Simulation summary

MS-B86bl gives AlNi7 in I4/mmm, no. 139 (biaxially strained by +1.5% in the (100) plane) a total magnetic moment per atom of 0.45 μB/atom.
HSE06 predicts that AlBN2 in Pmn2_1, no. 31 (-1.5% (001) biaxial strain, out-of-plane dimension fixed) has a theoretical band gap of 5.79 eV.
SOGGA predicts that SnScZn2 in P4/mmm, no. 123 has a cell volume per atom of 17.6 Å³/atom.
LDA predicts that NbTa2AsB2 in Amm2, no. 38 has a formation enthalpy of -0.06 eV per atom.
vdW-DF-cx predicts that GaCu2AgO4 in I-42m, no. 121 (remark: doubtful: it relaxed to a cell whose proportions differ from the given one's by over 8%) has a theoretical band gap of 0.00 eV.
vdW-DF-C09 predicts that chalcopyrite MgGeP2 (remark: doubtful: it includes the strain energy of another functional's geometry) has a formation enthalpy of -0.26 eV per atom.
LDA gives Ga3Rh6Zr2Hf in Immm, no. 71 (at a pressure of 7.5 GPa) a DOS near E_F (about ±0.4 eV) of 0.306 states/eV per atom.
r2SCAN+rVV10 gives Lu2Si2O7 in Fd-3m, no. 227 a cell volume per atom of 9.7 Å³/atom. Experimentally, Lu2Si2O7 (C2/m) has a volume of 12.51 Å³/atom (293 K, diffraction).
HSE06 gives GaMoTa2 in P4/mmm, no. 123 a DOS near E_F (about ±0.2 eV) of 0.436 states/eV per atom.
MACE-MPA-0 (machine-learned potential) predicts that Ni2Y3O6 in I4/mmm, no. 139 has a bulk modulus K of 129 GPa.
PBEsol predicts that Ge3Si11 in I-4m2, no. 119 has a theoretical direct band gap of 0.394 eV.
r2SCAN predicts that L12 Ni3Mn (under uniaxial strain of -1% in the [001] direction) has a theoretical band gap of 0.00 eV. In experiments on unstrained Ni3Mn (ordered fcc, Pm-3m), the band gap is 0 eV (metallic, no gap).
r2SCAN+rVV10 gives TaMoS3Te in P3m1 (-2% biaxial strain in the (0001) plane) a theoretical band gap of 0.00 eV.
HSE06 gives Al3Pt4W in P4/mmm, no. 123 a theoretical band gap of 0.00 eV.
DSH predicts that Zn3BeTe4 in I-42m, no. 121 has a theoretical direct band gap of 3.098 eV.
r2SCAN gives Cd4ZnHgSe6 in Cm an electron effective mass of 0.07 mₑ.
vdW-DF3-opt2 gives Rh5Ti in Cmmm, no. 65 (at a pressure of 5 GPa) a theoretical band gap of 0.00 eV.
PBEsol predicts that AgPd in C2/m, no. 12 (remark: without LO-TO splitting) has a top zone-centre optical mode of 211 cm⁻¹.
r2SCAN gives ZrRh2Cu in Fm-3m (on the lattice of NbRh2Cu) a mean NN distance of 2.642 angstrom and a mean bond length between the Zr site and its 8 nearest neighbours of 2.642 angstrom.
PBEsol gives V2Ca2O7 in P-1, no. 2 (biaxially strained by -1% in the (001) plane) (remark: without LO-TO splitting) a top zone-centre optical mode of 933 cm⁻¹.
HSE06+D3(BJ) gives Hg3GeS4 in P1, no. 1 a bulk modulus K of 46 GPa.
CHGNet 0.3.0 (machine-learned potential) predicts that anti-ThCr2Si2-type BiGd2O2 (biaxially strained by +1% in the (001) plane) has a cell volume per atom of 21.1 Å³/atom.
PET-OMAD-S (machine-learned potential) gives TaIr in P4/mmm a cell volume per atom of 15.6 Å³/atom. Measurements on TaIr (Pmma) find a volume of 15.47 Å³/atom (diffraction).
r2SCAN+D3(BJ)-ATM gives Zn3V in Fm-3m, no. 225 a DOS near E_F (about ±0.2 eV) of 0.399 states/eV per atom, a Fermi velocity averaged over the Fermi surface of 4.641 10⁵ m/s and a degree of spin polarisation around E_F of 47.79 %.
HSE06 gives IrV6Ge in Pm-3, no. 200 (remark: without LO-TO splitting) a top zone-centre optical mode of 335 cm⁻¹.
SevenNet-l3i5 (machine-learned potential) predicts that PbSnZn2Sb4 in I-4, no. 82 has a bulk modulus K of 40 GPa.
PBEsol gives Sc3PTe2 in I4/mmm, no. 139 (remark: without LO-TO splitting) a top zone-centre optical mode of 411 cm⁻¹.
HSE06+D3(BJ) predicts that TaS2 in P-3m1, no. 164 (keeping the TaSe2 lattice) has a theoretical band gap of 0.00 eV.
r2SCAN predicts that ZnGaInO4 in R3m, no. 160 (at a pressure of 2.5 GPa) has a theoretical band gap of 1.82 eV. Experimentally, ZnGaInO4 (R-3m) at ambient pressure has a band gap of 3.27 eV (powder, optical gap).
PBEsol gives Ta4CN3 in Pmm2, no. 25 a lowest optical-branch frequency at the BZ center (negative for an imaginary mode) of 158.4 cm⁻¹, an electron-phonon coupling constant λ of 0.271 and an electronic mean free path at T = 300 K of 7.101 nm.
PBEsol gives HfAl2N in Immm, no. 71 a cell volume per atom of 14.1 Å³/atom.
SevenNet-0 (machine-learned potential) gives TiRuCoGa in F-43m a G_Hill of 52.46 GPa, a VRH-averaged elastic modulus E of 144.9 GPa, a second-order elastic constant C11 of 244.9 GPa, a second-order elastic constant C12 of 182.5 GPa, a second-order elastic constant C44 of 74.30 GPa and a polycrystalline Poisson's ratio ν (Hill average) of 0.381.